DFT results

At the HSE06 level, monoclinic ordered SnTe0.5Se0.5 (space group P21/c) shows a calculated bandgap of 0.8 eV.

According to HSE06, hexagonal Ca3SiO (space group P63/mmc) has a calculated bandgap of 1.1 eV. When Ca3SiO (Pnma) is measured, the band gap is 0.87 eV (powder, diffuse reflectance).

According to r2SCAN, orthorhombic Bi2Sr5O2 (space group Pbam) has a calculated bandgap of 1.2 eV.

At the HSE06 level, triclinic sodium niobium oxide (space group P-1) shows a calculated bandgap of 5.2 eV. In the lab, NaNbO3 (Pbcm) shows an optical gap of 3.5 eV (at an unstated temperature, by electron energy-loss spectroscopy, on a polycrystal).

At the HSE06 level, monoclinic VCs2Se3 (space group C2/m) shows a calculated bandgap of 2.3 eV.

According to GW (G0W0 from HSE06), chalcopyrite CdGeAs2 (space group I-42d) (start: HSE06) has a calculated bandgap of 0.5 eV. Experiment gives CdGeAs2 (I-42d) a band gap of 0.53 eV (0 K).

According to G0W0 with spin-orbit coupling, tetragonal SnAl2ZnSb4 (space group I-4) has a calculated bandgap of 0.8 eV.

At the HSE06 level, CaCrTeO6 (space group P-31c) shows a calculated bandgap of 2.8 eV.

At the HSE06 level, rhombohedral TaInSrBaO6 (space group R3) shows a calculated bandgap of 6.0 eV.

At the DD-RSH-CAM with spin-orbit coupling level, orthorhombic WZn3N4 (space group Pmn21) shows a calculated bandgap of 4.2 eV. As measured, it has a band gap of 4.0 eV (powder, diffuse reflectance).

According to HSE06, monoclinic Ac2La6O10NF (space group P2/m) has a calculated bandgap of 3.5 eV.

According to G0W0 with spin-orbit coupling, cubic Al6ZnAs4Se4 (space group F-43m) has a calculated bandgap of 2.5 eV.

According to HSE06, hexagonal InYTe2 (space group P63/mmc) has a calculated bandgap of 0.5 eV.

At the r2SCAN level, Zr4C3O2 (space group R-3m) shows a calculated bandgap of 0.0 eV.

At the r2SCANh level, triclinic Nb15CrNi8O48 (space group P1) shows a calculated bandgap of 2.0 eV.

At the HSE06+D3 level, rhombohedral lithium hexafluorobismuthate (space group R-3) shows a calculated bandgap of 5.5 eV.